| formula | symmetry | system | theory | result | lab value |
|---|---|---|---|---|---|
| rhombohedral molybdenum diboride | - | at 2.5 GPa | r2SCAN | (V − V<sub>0</sub>)/V<sub>0</sub> -0.791 % | - |
| LiInS | Cmcm | - | HSE06 | average electron effective mass 0.13 m0 | - |
| trihafnium tetranitride (Hf<sub>3</sub>N<sub>4</sub>) | C2/m | - | MACE-MPA-0 (machine-learned potential) | volume per atom 13.1 Å^3/atom | Hf3N4 (I-43d): volume 10.75 Å³/atom (diffraction) |
| CaMn<sub>2</sub>Sn<sub>2</sub> | I4/mmm | - | LDA | N(E) within ~0.2 eV of E<sub>F</sub> 0.679 states/eV per atom; maximum spin magnetic moment on a single atom 3.018 μ_B | - |